Formula; Symmetry; System; Functional; Average volume per atom [Å³ per atom]; experiment
CePt5; P6/mmm; -; MACE-MPA-0 (machine-learned potential); 18.7; volume = 18.19 Å³/atom (diffraction)
NaLaHf2O6; R3; -; HSE12s; 13.2; -
Mo2P3; P-6m2, hexagonal; under biaxial strain of +2.25% in the (0001) plane; PET-MAD-S 1.6 (machine-learned potential); 16.0; -
FrLiHgTeSe; C222_1, orthorhombic; -; GGA-PBEsol; 30.9; -
CaZnP; C2/m, monoclinic; uniaxial [010] strain of +2%; LDA; 19.9; -
InAl2N3; Imm2, orthorhombic; under biaxial strain of -0.5% in the (010) plane; r²SCAN; 11.8; -
NbTeS4; C2/m, monoclinic; -; rVV10; 23.0; -
2H-WS2; P6_3/mmc, hexagonal; under biaxial strain of +1.5% in the (0001) plane; vdW-DF; 20.2; unstrained WS2 (P63/mmc): volume = 17.68 Å³/atom (diffraction)
Cs2MgH4; I4/mmm, tetragonal; under biaxial strain of +1.2% in the (100) plane; r²SCAN; 19.9; unstrained Cs2MgH4 (Pnma): volume = 23.59 Å³/atom (diffraction)
RbBiTe2; R-3m, rhombohedral; -; WC; 37.7; -
WNbC2; Pmm2, orthorhombic; -; r2SCAN-L; 11.1; -
HfZr5Al3N3; Cm, monoclinic; -; r²SCAN; 16.3; -